Zr2HfSnTe8, 2D sheet, ε_biax = +0.8% in plane | LDA (remark: doubtful) | density of states within about 0.2 eV of the Fermi level 0.336 states/eV per atom
W5Co3Pt2 in P4/mmm, on the lattice of Fe5Co3Pt2 | rev-vdW-DF2 | density of states within about 0.2 eV of the Fermi level 1.127 states/eV per atom
Si5C3 in Cm, No. 8, (001) in-plane biaxial strain of -1.6% | PBEsol | density of states within about 0.2 eV of the Fermi level 0.121 states/eV per atom | energy relative to the unstrained cell 5.893 meV/atom | mean in-plane stress, positive in tension -4.527 GPa
FeBiO3 in Pm-3m | r2SCAN | density of states within about 0.2 eV of the Fermi level 0.404 states/eV per atom | spin polarisation near the Fermi level -43.41 % | largest spin moment on one atom 3.360 μB [measured: FeBiO3 (rhombohedrally distorted perovskite, R3c): ordered moment 4.11 μB (single crystal, for Fe)]